First-principles data

r²SCAN+D3(BJ)-ATM gives rhombohedral Cd₃HgS₂Se₂ [R3m, #160] an atomic volume of 27 Å³ per atom.

r²SCAN+D3(BJ)-ATM predicts that chalcopyrite ZnSnN₂ [I4̄2d, #122] (at a pressure of 5 GPa) has an atomic volume of 13 Å³ per atom.

HSE06 predicts that RuC2 [Immm] has an atomic volume of 9 Å³ per atom.

PBEsol predicts that Pd4GeSi [P4/mmm] has an atomic volume of 16 Å³ per atom.

PET-OMAD-S (machine-learned potential) gives orthorhombic HfZrSi₂ [Amm2, #38] an atomic volume of 17 Å³ per atom.

Experiment gives RbI (Fm-3m) a volume of 49.47 Å³/atom (diffraction). LDA predicts that rock-salt RbI has an atomic volume of 45 Å³ per atom.

Measurements on MnS (F-43m) find a volume of 21.95 Å³/atom (diffraction). PBEsol gives MnS [I-4m2] an atomic volume of 19 Å³ per atom.

r²SCAN+SOC predicts that rhombohedral Lu₂Se₃ [R3̄c, #167] has an atomic volume of 27 Å³ per atom.

PET-OMat-S (machine-learned potential) gives MgZnS2 [P-4m2] (+1% biaxial strain in the (001) plane) an atomic volume of 22 Å³ per atom.

PET-OMAD-S (machine-learned potential) predicts that orthorhombic In₄NP₂As [Amm2, #38] has an atomic volume of 23 Å³ per atom.

HISS gives tetragonal TaTi₂Mo₅ [I4/mmm, #139] an atomic volume of 16 Å³ per atom.

HSE06 gives trigonal NbVMo [P3m1, #156] an atomic volume of 15 Å³ per atom.